First-principles data

GGA-PBEsol gives rock salt hafnium(III) nitride (Fm-3m, no. 225) a volume of 11.4 Å³ per atom. In the lab, it shows a volume of 11.53 Å³/atom (diffraction).

PET-OMAD-S+D3(BJ) (machine-learned potential) gives monoclinic ordered Sn0.5Si0.5O2 (P2, no. 3) (-4.5% axial strain in the [010] direction) a volume of 12.9 Å³ per atom.

r²SCAN predicts that monoclinic Zn4Hg2SeSTe4 (C2, no. 5) has a volume of 28.1 Å³ per atom.

PBE+D3(BJ) predicts that monoclinic SnPtS4 (C2/m, no. 12) has a volume of 20.4 Å³ per atom.